DFT results

[PBE0@PBE] GaAl4As3Sb2 (Cm): computed width of the largest electronic gap close to EF = 2.148 eV, computed ε(lowest unoccupied) − ε(highest occupied) = 2.148 eV
[optB88-vdW] Hf₃O₈Zr (I4̄2m, no. 121), neutral Zr self-interstitial, periodic cell with 24 atoms: computed width of the largest electronic gap close to EF = 1.977 eV, computed ε(lowest unoccupied) − ε(highest occupied) = 0.746 eV
[PBEsol] CdMg₂O₄Zn (P4/mmm, no. 123), neutral Mg antisite on the Cd site, periodic cell with 32 atoms: computed width of the largest electronic gap close to EF = 0.344 eV, computed ε(lowest unoccupied) − ε(highest occupied) = 0.344 eV
[HSE06] Mg2GaAl3O8 (P1), Ge substituting for Al (site 3 of 3), 1 in 6: computed width of the largest electronic gap close to EF = 2.323 eV, computed ε(lowest unoccupied) − ε(highest occupied) = 0.000 eV
[HSE06@PBE] Y2Ge2Te5 (P-3m1), Sn substituting for Ge, 1 in 8: computed width of the largest electronic gap close to EF = 1.330 eV, computed ε(lowest unoccupied) − ε(highest occupied) = 1.330 eV
[HSE06@PBE] LaNbO₄ (I4₁/a, no. 88): computed width of the largest electronic gap close to EF = 6.161 eV, computed ε(lowest unoccupied) − ε(highest occupied) = 6.161 eV; vs lab value: LaNbO4 (monoclinic fergusonite, C2/c): band gap 4.35 eV (powder, UV-vis diffuse reflectance)
[PBEsol] GeIn₂O₇Si (Cm, no. 8), neutral Li interstitial, periodic cell with 33 atoms: computed width of the largest electronic gap close to EF = 2.440 eV, computed ε(lowest unoccupied) − ε(highest occupied) = 0.000 eV
[SCAN] Al2TaNbN4O2 (P1): computed width of the largest electronic gap close to EF = 3.237 eV, computed ε(lowest unoccupied) − ε(highest occupied) = 3.237 eV
[PBEsol] MgN₂Si (R3̄m, no. 166), Au on the Mg site, sublattice concentration 1/7: computed width of the largest electronic gap close to EF = 2.351 eV, computed ε(lowest unoccupied) − ε(highest occupied) = 0.000 eV; vs lab value: undoped MgN2Si (Pna21): band gap 5.6 eV (X-ray emission and absorption)
[rSCAN] cubic BaTiO3 (Pm-3m): computed width of the largest electronic gap close to EF = 2.228 eV, computed ε(lowest unoccupied) − ε(highest occupied) = 2.228 eV; vs lab value: band gap 3.41 eV (thermal gap from high-temperature equilibrium conductivity (above 600 C), conductivity minimum vs PO2)
[PBEsol] SiO2 (P1), Ag substituting for Si (site 4 of 4), 1 in 8: computed width of the largest electronic gap close to EF = 4.063 eV, computed ε(lowest unoccupied) − ε(highest occupied) = 0.382 eV; vs lab value: undoped SiO2 (phase not stated): band gap 9.0 eV (indirect)
[PBE] Al₅InN₆ (P3m1, no. 156), C on the N site (site 4 of 6), 16.7% C doping: computed width of the largest electronic gap close to EF = 0.474 eV, computed ε(lowest unoccupied) − ε(highest occupied) = 0.000 eV
[PBE] GeSi₄ (C2/m, no. 12): computed width of the largest electronic gap close to EF = 0.637 eV, computed ε(lowest unoccupied) − ε(highest occupied) = 0.637 eV; vs lab value: Si0.8Ge0.2 (alloy, amorphous): optical gap 1.62 eV (film, hydrogenated (a-Si1-xGex:H), glow discharge)
[r2SCAN] CdMg₂S₄Zn (R3m, no. 160), Cl on the S site (next to 3 Mg and 1 Zn), sublattice concentration 1/16 (remark: doubtful: the moment doesn't fit the electron count, so bands are partly filled on this k-mesh): computed width of the largest electronic gap close to EF = 1.742 eV, computed ε(lowest unoccupied) − ε(highest occupied) = 0.000 eV
[mBJ] pyrite-type RuS2 (Pa-3): computed width of the largest electronic gap close to EF = 1.297 eV, computed ε(lowest unoccupied) − ε(highest occupied) = 1.297 eV; vs lab value: band gap 1.3 eV (pyrite, indirect, approximate, optical absorption)
[RPBE] BaO₆SrTi₂ (P4mm, no. 99): computed width of the largest electronic gap close to EF = 1.808 eV, computed ε(lowest unoccupied) − ε(highest occupied) = 1.808 eV; vs lab value: Ba0.5Sr0.5TiO3 (alloy, Pm-3m): optical gap 3.05 eV (film, spin-coated at 5500 rpm on Si, annealed at 850 C, Tauc plot from reflectance)
[PBE] Al₄SSeTe₂ (Pm, no. 6), Sn on the Al site (site 1 of 4), +0.5% biaxial strain in the (100) plane (indexed on the ordered cell), 12.5% Sn doping: computed width of the largest electronic gap close to EF = 0.637 eV, computed ε(lowest unoccupied) − ε(highest occupied) = 0.000 eV
[WC] Cl₃La (P3̄, no. 147), Br on the Cl site, sublattice concentration 1/18: computed width of the largest electronic gap close to EF = 3.599 eV, computed ε(lowest unoccupied) − ε(highest occupied) = 3.599 eV; vs lab value: undoped Cl3La (P63/m): band gap 7.0 eV
[r2SCAN] GeSi₅ (Cm, no. 8), neutral O interstitial, periodic cell with 36 atoms: computed width of the largest electronic gap close to EF = 0.618 eV, computed ε(lowest unoccupied) − ε(highest occupied) = 0.618 eV
[PBEsol] Ba₂O₉SrTi₃ (Pm, no. 6): computed width of the largest electronic gap close to EF = 2.077 eV, computed ε(lowest unoccupied) − ε(highest occupied) = 2.077 eV
[r2SCAN] S₂Sr (I4/mcm, no. 140), neutral missing S atom, periodic cell with 24 atoms: computed width of the largest electronic gap close to EF = 1.895 eV, computed ε(lowest unoccupied) − ε(highest occupied) = 1.895 eV; vs lab value: S2Sr (C2/c): band gap 2.47 eV (nanostructure, diffuse reflectance)
[BLYP] Mg2SnSiN4 (I-4), S substituting for N, 1 in 20: computed width of the largest electronic gap close to EF = 2.051 eV, computed ε(lowest unoccupied) − ε(highest occupied) = 0.000 eV
[r²SCANh] S₃SeSnTi (P3m1, no. 156), Br on the Se site, sublattice concentration 1/4: computed width of the largest electronic gap close to EF = 0.575 eV, computed ε(lowest unoccupied) − ε(highest occupied) = 0.000 eV
[optB88-vdW] Mo₂SSe₂Te₅W₂ (Cm, no. 8), neutral F interstitial, periodic cell with 24 atoms: computed width of the largest electronic gap close to EF = 0.636 eV, computed ε(lowest unoccupied) − ε(highest occupied) = 0.000 eV